Calculations on tetragonal zirconium vanadium boride ZrV2B2 in No. 139 with PBEsol yield a lowest zone-center optical phonon frequency (negative if imaginary) of 216.1 1/cm.

Calculations on a neutral vacant Sc site (site 2 of 3) in orthorhombic scandium indium nitride Sc5InN6 in No. 47 (pure-element reservoirs, 48-atom supercell) with r2SCAN yield a ΔEf of 10.05 eV.

With AM05, we obtain for a neutral O interstitial in Bi3TaO7 in C2221 (44-atom cell, from the pure elements) (remark: doubtful: it includes the strain energy of another functional's geometry) a ΔEf of 1.31 eV.

Calculations on a neutral vacant I site (site 2 of 2) in monoclinic CsAuI4O12 in No. 5 (36 atoms/cell) with B3LYP yield a calculated maximum gap around the Fermi energy of 3.128 eV, a calculated energy gap between occupied and unoccupied states of 3.128 eV, a net spin magnetisation per cell of 1 μ_B and a largest local magnetic moment (spin contribution) of 0.317 μ_B. In the lab, undoped CsAuI4O12 (C2) shows a band gap of 2.6 eV.

Calculations on tetragonal silver chloride AgCl (100) in No. 136 (3.5 Å thick film) with PBEsol yield an average nearest-neighbor distance of 2.462 angstrom, a height difference between the highest and lowest nuclei in the film of 1.063 angstrom and a minimum distance between any two atoms of 2.462 angstrom.

With HISS, we obtain for orthorhombic V5W3 intermetallic in No. 65 a bulk elastic modulus of 256 GPa.

Calculations on monoclinic AgInSTe (010) in No. 9 (13.0 Å thick film) with MS1 yield an ionization energy of 5.55 eV.

Calculations on a Ge dopant on a Ti site in tetragonal ordered Hf0.25Zr0.25Ti0.5N in No. 123 (site fraction 1/8) with SCAN+rVV10 (remark: doubtful: it includes the strain energy of another functional's geometry) yield an energy of substitution of 5.52 eV.